## In6NP5 [Pmm2], neutral N interstitial, 24-atom cell
LDA results
remark: doubtful: the moment doesn't fit the electron count, so bands are partly filled on this k-mesh
total magnetic moment per cell: 1.111 Bohr magnetons
largest atomic spin magnetic moment: 0.384 Bohr magnetons

## Ni-Ag-Cu-Al compound Ni₂AgCuAl₆ [P3m1]
GGA-PBEsol results
bulk modulus: 124 GPa

## Mg-Ir-Pd-In compound Mg₄IrPdIn₂ [P6̄m2], neutral Ir-site vacancy, 32-atom host supercell
GGA-PBEsol results
D(E) averaged from about 0.4 eV below to about 0.4 eV above EF: 0.418 states/eV per atom

## magnesium gallium tin oxide Mg₃Ga₂SnO₈ [Cm], neutral Sn self-interstitial, supercell size: 28 atoms, reference: pure elements
optB88-vdW results
remark: doubtful: it includes the strain energy of another functional's geometry
ΔEf: 7.45 eV

## Co-Ni-Cu compound Co₄NiCu₂ [R3m]
EAM (force field) results
softest optical mode frequency at q = 0 (negative if unstable): 54.58 1/cm

## calcium silver fluoride CaAgF₄ [I4₁/a], (101) surface plane, 9.9 Å thick film
rev-vdW-DF2 results
work function: 7.12 eV

## CeCuOTe [P4/nmm]
TASK results
D(E) averaged from about 0.2 eV below to about 0.2 eV above EF: 1.157 states/eV per atom
spin polarisation in the vicinity of the Fermi level: 100 %
largest atomic spin magnetic moment: 0.961 Bohr magnetons

## La3GeS2 [P-3m1], (11-20) surface, 10.6 Å film
optB86b-vdW results
work function: 3.10 eV

## trigonal lithium niobate, Rh atom occupying a Nb lattice site, sublattice concentration 1/8
PBEsol+SOC results
total magnetic moment per cell: 1.969 Bohr magnetons
largest atomic spin magnetic moment: 0.940 Bohr magnetons
highest atom-resolved orbital moment mL in absolute value: 0.212 Bohr magnetons

## Y-Ru-Cu-Zn compound Y₄RuCu₂Zn [R3̄m], (112̄0) surface plane, 4.9 Å thick film
HSE results
work function: 2.92 eV

## Cr-Ru compound CrRu₂ [Pnma]
r2SCAN+rVV10 results
calculated band-gap energy: 0.00 eV

## YZr2Zn [P4mm]
BEEF-vdW results
D(E) averaged from about 0.2 eV below to about 0.2 eV above EF: 1.139 states/eV per atom
⟨vF⟩: 2.130 10⁵ m/s

## RuGa2Al6 [P31m], neutral Al-on-Ga antisite, 27-atom cell, from the pure elements
AM05 results
remark: doubtful: it includes the strain energy of another functional's geometry
ΔEf: 0.29 eV

## strontium copper nickel fluoride SrCuNiF₆ [C2], (100) surface plane, 10.8 Å thick film
GGA-PBEsol results
magnetic moment per atom: 0.33 μB/atom

## tin silicide SnSi₆ [C2/m], neutral H interstitial, Si-rich limit, 42-atom supercell
GGA-PBEsol results
ΔEf: 1.20 eV

## MgTe (magnesium telluride) [P4₂/mnm], (100) surface plane, 7.8 Å thick film
HSEsol results
remark: doubtful: it includes the strain energy of another functional's geometry
specific surface energy: 0.09 J/m^2

## SrGa₂O₄ (strontium gallate) [Ama2], neutral O self-interstitial, supercell size: 42 atoms, reference: pure elements
GGA-PBEsol results
ΔEf: 2.03 eV

## Hf-Ni-Ga compound HfNi₄Ga₃ [P4/mmm]
r²SCAN results
mean atomic volume: 12.9 Å³ per atom

## cubic Laves phase Co₂Nb, Cd atom occupying a Nb lattice site, sublattice concentration 1/8
r²SCAN results
D(E) averaged from about 0.4 eV below to about 0.4 eV above EF: 1.057 states/eV per atom
spin polarisation in the vicinity of the Fermi level: -13.93 %
total magnetic moment per cell: 27.51 Bohr magnetons
largest atomic spin magnetic moment: 1.781 Bohr magnetons

## Ni-Sn compound NiSn₂ [Fm3̄m], neutral H interstitial, Sn-rich limit, 24-atom supercell
rev-vdW-DF2 results
remark: doubtful: it includes the strain energy of another functional's geometry
ΔEf: 0.98 eV

## Al₃Ga₂PAs₄ [Imm2], (010) surface plane, 8.0 Å thick film
r²SCAN results
E_vac − E_VBM: 5.53 eV

## scandium rhodium carbide ScRh₃C [Pm3̄m], Mg atom occupying a Sc lattice site, sublattice concentration 1/8
GGA-PBEsol results
remark: doubtful: the moment doesn't fit the electron count, so bands are partly filled on this k-mesh
calculated E_LUMO − E_HOMO: 0.000 eV

## LuMn2Ge2 [I4/mmm]
GGA-PBEsol results
unit cell dimension a: 3.836 Å
lattice constant c: 10.61 Å
calculated density: 9.144 g/cm^3
mean nearest-neighbour (NN) spacing: 2.501 Å
min. internuclear distance: 2.379 Å
observed: a = 3.939, c = 10.809 Å (300 K)

## Co₃Ru₃Ge₂Si₄ [Amm2], neutral Co-site vacancy (site 2 of 3), 36-atom host supercell
GGA-PBEsol results
D(E) averaged from about 0.4 eV below to about 0.4 eV above EF: 0.513 states/eV per atom
spin polarisation in the vicinity of the Fermi level: 1.84 %
total magnetic moment per cell: 2.997 Bohr magnetons
largest atomic spin magnetic moment: 0.646 Bohr magnetons

## strontium aluminum germanide Sr₃Al₂Ge₄ [C2/m], (110) surface plane, 3.9 Å thick film
r2SCAN+D3(BJ) results
E_vac − E_VBM: 2.91 eV

## Sr2Au4Ga3Al [C222], Pd substituting for Au (site 3 of 3), 1 in 12
GGA-PBEsol results
substitution energy: -0.16 eV

## cubic Laves phase Ir₂Np, Hf atom occupying a Np lattice site, sublattice concentration 1/8
HSE results
D(E) averaged from about 0.4 eV below to about 0.4 eV above EF: 0.645 states/eV per atom
spin polarisation in the vicinity of the Fermi level: 13.77 %
total magnetic moment per cell: 23.94 Bohr magnetons
largest atomic spin magnetic moment: 3.559 Bohr magnetons

## Ba-Ag-Sn compound BaAg₂Sn₂ [I4/mmm]
PET-MAD-S 1.6 (machine-learned potential) results
formation energy from the elements: -0.44 eV atom⁻¹

## Ag2In3Sn2 [C2/m]
HSE results
remark: doubtful: it includes the strain energy of another functional's geometry
formation energy from the elements: 0.08 eV atom⁻¹

## Ca-Ir-Al-Ga compound Ca₆Ir₆AlGa₂ [Immm]
PET-OMat-S (machine-learned potential) results
formation energy from the elements: -0.60 eV atom⁻¹

## zirconium niobium molybdenum carbide Zr₆NbMoC₈ [C2/m], neutral Zr-site vacancy (site 2 of 3), 48-atom host supercell
r2SCAN+SOC results
D(E) averaged from about 0.4 eV below to about 0.4 eV above EF: 0.289 states/eV per atom

## CaV₂O₆ (calcium metavanadate) [C2/m], Ti atom occupying a vanadium lattice site, sublattice concentration 1/6
HSE results
remark: doubtful: it includes the strain energy of another functional's geometry
substitution energy: 0.83 eV